Li2CdSiSe4 (space group I-42m) was studied in DFT (PBEsol), where its compression modulus equals 38 GPa.

FrTl2NbSe2S2 (space group Fmm2) was studied in DFT (PBEsol), where its compression modulus equals 21 GPa.

Hf2PtSe6 (space group R-3) was studied in rVV10, where its compression modulus equals 34 GPa.

Li3ScAs2 (space group P-3m1) was studied in DFT (PBEsol), where its compression modulus equals 61 GPa.

Within PET-OMat-S (machine-learned potential), Al3BP3As (space group Pmm2) is found to have a compression modulus of 89 GPa.

Within r2SCAN meta-GGA, LiIn5 (space group P4/mmm) is found to have a compression modulus of 39 GPa.

Within PET-MAD-S 1.6 (machine-learned potential), Ta2W3Ru2 (space group R-3m) is found to have a compression modulus of 226 GPa.

Within DFT (PBEsol), LaPdSiN (space group P4/nmm) is found to have a compression modulus of 145 GPa.

Within PET-MAD-S 1.6 (machine-learned potential), InAl2PSb2 (space group P3m1) is found to have a compression modulus of 55 GPa.

CaNiAlSi2 (space group I-4m2) was studied in MACE-MPA-0 (machine-learned potential), where its compression modulus equals 106 GPa.

Within PET-MAD-S 1.6 (machine-learned potential), MgLaZnIn2 (space group I-4m2) is found to have a compression modulus of 62 GPa.

In6GaSbAs6 (space group R3m) was studied in PET-OMAD-S (machine-learned potential), where its compression modulus equals 53 GPa.

Within GAM, BaCaNi (space group P21/m) is found to have a compression modulus of 19 GPa.

Within PET-OMat-S (machine-learned potential), Sc3TlIn2Te6 (space group C2/m) is found to have a compression modulus of 32 GPa.

Within DFT (PBEsol), CaMgPd2Si2 (space group P-3m1) is found to have a compression modulus of 87 GPa.

delta′-NbN (space group P63/mmc) (at 2.5 GPa) was studied in r2SCAN meta-GGA, where its compression modulus equals 345 GPa. Measurements on NbN (hexagonal epsilon-NbN, P63/mmc) at ambient pressure find a bulk modulus of 373.3 GPa (ceramic, 300 K, ultrasonic interferometry).